Calculated properties

r2SCAN+U gives monoclinic MnAgCsO3 [P2_1/m, monoclinic] a volume of 17.1 Å³ per atom.

r2SCAN gives monoclinic LiC2O4BF4 [Cm, monoclinic] a volume of 12.6 Å³ per atom.

PBE gives Rh2CoSn [Fm-3m] a volume of 15.0 Å³ per atom.

r2SCAN+rVV10 gives monoclinic NbSrNa3O5 [C2/m, monoclinic] a volume of 14.0 Å³ per atom.

PBE gives orthorhombic NiYP [Pnma, orthorhombic] a volume of 16.2 Å³ per atom.

r2SCAN+rVV10 gives orthorhombic PbLiBr3 [Pnma, orthorhombic] a volume of 26.4 Å³ per atom.

r2SCAN predicts that trigonal CsLuS2O8 [P-3m1, trigonal] has a volume of 18.1 Å³ per atom.

r2SCAN predicts that LaBiN2 [C2/c] has a volume of 18.2 Å³ per atom.

r2SCAN gives rhombohedral Na6FeSO10H6 [R3, rhombohedral] a volume of 14.4 Å³ per atom.

r2SCAN predicts that EuP2O3N2 [C2] has a volume of 12.7 Å³ per atom.

r2SCANh predicts that Y2TiWO8 [I-4] has a volume of 12.1 Å³ per atom.

PBEsol gives monoclinic Sm2O3 [C2/m, monoclinic] a volume of 14.7 Å³ per atom. Measurements on Sm2O3 (C2/m) find a volume of 14.97 Å³/atom (diffraction).